At the DFT-r2SCAN level, the (001) surface of MoSi2-type FeAl2 [I4/mmm] (remark: on (001), next to Al) shows a ΔE‡_diss from CH4(g) (r²SCAN) of 1.406 eV, a dissociative chemisorption energy of CH4 with fragments on neighbouring sites at the r²SCAN level of -0.11 eV and a CH4 dissociation TS energy (r2SCAN) of 1.41 eV.
According to DFT-r2SCAN, Na2AgP [P63/mmc] has a K0 of 42 GPa.
According to revTPSS, La2AgIn8 [P4/mmm] has a volume per atom of 25 Å³/atom.
At the DFT-r2SCAN level, a (100) slab of BaPd3Au2 [Cmmm] shows a workfunction of 4.2 eV.
According to DFT-HSE06, Tb7CoI12 [R-3] (remark: 4f levels left out) has a calculated lowest direct bandgap of 0.65 eV and a calculated band gap with SOC of 0.60 eV.
According to DFT-r2SCAN, SrAg2Se2 [P-3m1] has an ε_elec from r2SCAN of 7.06.
At the r2SCAN+rVV10 level, antiperovskite La3InN [Pm-3m] shows a K0 of 72 GPa.
According to DFT-r2SCAN, ordered Hf0.875Zr0.125O2 [P1] has a magnetic moment per atom of 0.0 μ_B/atom.
At the DFT-r2SCAN level, a (001) slab of ordered Pd2Ge0.5Si0.5 [Pnma] shows a workfunction of 4.6 eV.
According to r2SCANh, Sn2Nb2O7 [P-1] (no spin) has a calculated lowest direct bandgap of 3.08 eV and a crystal density of 5.44 g cm⁻³.
According to DFT-r2SCAN, GdYO2 [P63/mmc] has a surface energy γ of the lowest-energy face in its most stable termination of 0.88 J m⁻² and a work function of the most stable termination of the lowest-energy surface of 3.11 eV.
According to DFT-r2SCAN, Ni7Cu2 [P-3m1] has a Wulff-averaged surface energy of 1.963 J m⁻², a flatness of the crystal's equilibrium form of 1.21, a crystal elongation from the Wulff construction of 1, a sphericity (Wulff construction) of 0.90 and a formation energy of a 5 nm nanoparticle of 0.187 eV atom⁻¹.
According to DFT-r2SCAN, a (103) slab of Ta2NbC3 [Immm] has a non-dissociative H2 adsorption energy with the r2SCAN functional of -0.10 eV.
At the the study of adsorption in BEEF-vdW (on RPBE's structures) level, the (010) surface of Sc3Co2Si3 [Cmcm] shows a Bayesian error estimate σ for the adsorption energy of oxygen (BEEF-vdW) of 0.32 eV, a Bayesian error estimate σ for the adsorption energy of nitrogen (BEEF-vdW) of 0.34 eV and a spread of the difference between the N* and O* binding energies across the BEEF-vdW ensemble of 0.19 eV.
According to DFT-r2SCAN, WRu3Si2 [P-3m1] has a ΔHf of -0.2 eV atom⁻¹.
At the r2SCAN+U level, GaMoF6 [R-3] shows a modulus of rigidity (G) of 32 GPa and a Young's modulus of 74 GPa.
At the DFT-r2SCAN level, Fe48CuSn15 [Fmm2] shows a K0 of 123 GPa.
According to DFT-r2SCAN, LiCo2Ge [Fm-3m] has a volume per atom of 11 Å³/atom. In experiments on LiCo2Ge (Fm-3m), the volume is 11.41 Å³/atom (diffraction).
At the r2SCAN+rVV10 level, Li4Hf3S8 [R-3m] shows a volume per atom of 20 Å³/atom.
According to DFT-r2SCAN, MoMn8Ni9Al18 [C2/m] has a magnetic moment per atom of 0.7 μ_B/atom.
At the DFT-r2SCAN level, a (10-13) slab of CaYIn [P63/mmc] shows a workfunction of 3.2 eV.
According to DFT-r2SCAN, V2MoOs [Fm-3m] has a K0 of 280 GPa.
At the G0W0 from r2SCAN, with the vacuum from r2SCAN level, a (010) slab of Na2MgSiO4 [Pc] (remark: about 0.4 eV less on a face of like energy) shows an electron affinity from one-shot GW of 0.49 eV and an ionisation energy of the most stable surface (G₀W₀) of 7.89 eV.
At the DFT-r2SCAN level, Ba19In9N9 [C2/m] shows a magnetic moment per atom of 0.0 μ_B/atom.
According to r2SCAN+rVV10, a (010) slab of SiSe (silicon monoselenide) [Pmna] has a valence band maximum below the vacuum level of 4.9 eV.
At the r2SCAN+rVV10 level, Ba2Cu2Cd2S5 [C2/m] shows a crystal density of 5.24 g cm⁻³, an energy above the lowest-energy combination of other phases of 3 meV per atom and a cohesive energy of the solid of 4.06 eV atom⁻¹.
At the DFT-HSE06 level, ordered Zr0.75Ti0.25O2 [I-42m] shows a volume per atom of 11 Å³/atom.
At the DFT-r2SCAN level, TmCoSi2 [Cmcm] shows a crystal elongation from the Wulff construction of 1.16, a flatness of the crystal's equilibrium form of 1.009, a proportion of the equilibrium particle surface occupied by the dominant facet type of 36 %, a Wulff-averaged surface energy of 1.65 J m⁻², a formation energy of a 5 nm nanoparticle of -0.548 eV atom⁻¹ and a sphericity (Wulff construction) of 0.96.
According to G0W0 with spin-orbit coupling, BeGeAs2 [I-42d] has a calculated VBM–CBM gap of 1.4 eV.
At the DFT-PBEsol level, Co2Te3O8 [C2/c] shows a K0 of 54 GPa. As measured, it has a bulk modulus of 40 GPa (powder, synchrotron X-ray diffraction in neon).
According to DFT (LDA), an interstitial F atom (F_i) in V8C7 [P4332] has a binding energy Eb of one inserted F atom of 2.71 eV, a volume occupied by a single inserted F atom of 4.9 Å³ and a total magnetic moment of the cell with one extra F atom relative to the pristine cell of 0.00 Bohr magnetons.
According to HSEsol, CuHg2BSe4 [I-4] has a ΔHf of -0.3 eV atom⁻¹.